When Cs₂SnBr₂Cl₄ (I4/mmm, No. 139) is calculated with HSE, the calculated least direct gap is 3.15 eV.
When KBe₂H₅ (C2, No. 5) (spin-unpolarized) is calculated with r²SCAN, the calculated least direct gap is 5.87 eV.
We ran r²SCAN on SrBe₅N₄ (I-4, No. 82) and found that its calculated least direct gap is 3.58 eV.
When GaSi₆P (I-4, No. 82) is calculated with HSE, the calculated least direct gap is 0.97 eV.
In the lab, TlBr (Pm-3m) shows a smallest direct gap of 3.05 eV (optical). We ran HSE on TlBr (I4₁/a, No. 88) and found that its calculated least direct gap is 3.25 eV.
We ran HSE on Bi3O4Cl (P4/mmm) and found that its calculated least direct gap is 2.51 eV.
When CuAl2PN4 (I-42m) is calculated with HSE, the calculated least direct gap is 4.07 eV.
When Hg₂TeBr₆ (P1, No. 1) is calculated with HSE, the calculated least direct gap is 1.37 eV.
In the lab, NiGa2S4 (P-3m1) shows a smallest direct gap of 1.71 eV (0 K, direct absorption edge against temperature). We ran HSE on NiGa2S4 (P-3m1) and found that its calculated least direct gap is 2.15 eV.
When ZnF2 (P42/mnm) is measured, the band gap is 7.0 eV. We ran HSE on ZnF₂ (P4₂/nmc, No. 137) and found that its calculated least direct gap is 6.39 eV.
We ran HSE on Li₅BC₂ (R-3m, No. 166) and found that its calculated least direct gap is 2.85 eV.
When Rb₂MgSbI (P4/nmm, No. 129) is calculated with HSE, the calculated least direct gap is 1.54 eV.
We ran HSE on KGaSn₂S₆ (P1, No. 1) and found that its calculated least direct gap is 3.06 eV.
When RaPtI₆ (R-3, No. 148) is calculated with HSE, the calculated least direct gap is 1.49 eV.
Experimentally, KSbS2 (C2/c) has a band gap of 1.67 eV (polycrystal, 300 K, database entry flagged as not calculated) and a density of 3.19 g/cm³ (direct density measurement). When KSbS₂ (Fdd2, No. 43) is calculated with HSE06+D3, the calculated least direct gap is 2.52 eV and the density is 3.63 g/cm³.
We ran r2SCAN+U on K₂MnPdF₆ (P2₁/c, No. 14) and found that its calculated least direct gap is 1.74 eV.
We ran HSE on AgAuCl₂ (C2/m, No. 12) and found that its calculated least direct gap is 3.69 eV.
We ran r2SCAN+U on thortveitite-type Mn₂P₂O₇ (C2/m, No. 12) and found that its calculated least direct gap is 4.32 eV.
Measurements on TeO2 (alpha-TeO2 (paratellurite), P41212) find a smallest direct gap of 3.79 eV (powder, diffuse reflectance spectroscopy). When TeO2 (P21/c) is calculated with r²SCAN, the calculated least direct gap is 3.12 eV.
When Rb₃NaSe₂ (Ibam, No. 72) is calculated with HSE, the calculated least direct gap is 2.74 eV.
When L21 Fe₂NbAl is calculated with HSE, the calculated least direct gap is 1.18 eV.
We ran GGA-PBE on LiFeS₂ (I-42d, No. 122) and found that its calculated least direct gap is 0.77 eV.
We ran HSEsol on RbLuHfO₄ (Pmc2₁, No. 26) and found that its calculated least direct gap is 5.60 eV and its density is 8.53 g/cm³.
When NaLiGeS3 (P21) is calculated with r2SCAN+rVV10, the calculated least direct gap is 3.10 eV.